First-principles data

Heusler TiFe2Si / PET-OMat-S (machine-learned potential) / E_form -0.69 eV per atom
Pb2SiS4 [P21/m] / PBEsol / average volume per atom 23.6 A^3/atom; vs experiment: Pb2SiS4 (P21/c): volume = 24.43 Å³/atom (diffraction)
BaCu4As2 [Cmmm], at 20 GPa / PBEsol / minimum optical phonon frequency ω_min at the Γ point (imaginary modes negative) 51.55 1/cm
hexagonal Ta2Ti3CN4 [P-6m2, no. 187] / BEEF-vdW / DOS within ~0.2 eV of E_F 0.850 states/eV per atom / max. atomic spin moment m_s 0.000 μ_B
ScHf4Ti [Amm2], +2.4% biaxial strain in the (100) plane, other dimensions held / r2SCAN / DOS within ~0.2 eV of E_F 0.724 states/eV per atom / elastic strain energy 17.75 meV/atom / average in-plane stress (tensile positive) 5.206 GPa
orthorhombic Al5Bi3Se3 [Pmm2, no. 25] / HSEsol / computed E_gap 0.54 eV
orthorhombic Pb2GeSi7 [Imm2, no. 44] / PET-OMat-S (machine-learned potential) / shear modulus (VRH average) 33.44 GPa / modulus of elasticity (Hill average) 84.97 GPa / Hill-averaged Poisson ratio 0.271 / polycrystalline longitudinal sound velocity 4.774 km/s / polycrystalline transverse sound velocity 2.677 km/s / θ_D^el 306.1 K
cubic PbTiF6 [Fm-3m, no. 225], uniaxial [001] strain of +3% / HSE06+BSE / binding energy E_bind of the lowest momentum-direct exciton 2.421 eV / BSE refractive index at 589 nm 1.693
monoclinic Li3AgGe2O6 [P2_1, no. 4] / SevenNet-0 (machine-learned potential) / θ_D^el 354.8 K
cubic ScNi4Ag [F-43m, no. 216] / HSE06 (remark: doubtful: it includes the strain energy of another functional's geometry) / E_form -0.23 eV per atom
monoclinic Sr2RuHgO6 [C2/m, no. 12] / PBEsol / magnetic moment 0.20 μ_B/atom
α-dilithium oxide, ε_biax = +1.6% in the (110) plane / AM05 / average volume per atom 8.4 A^3/atom; vs experiment: unstrained Li2O (Fm-3m): volume = 8.18 Å³/atom (diffraction)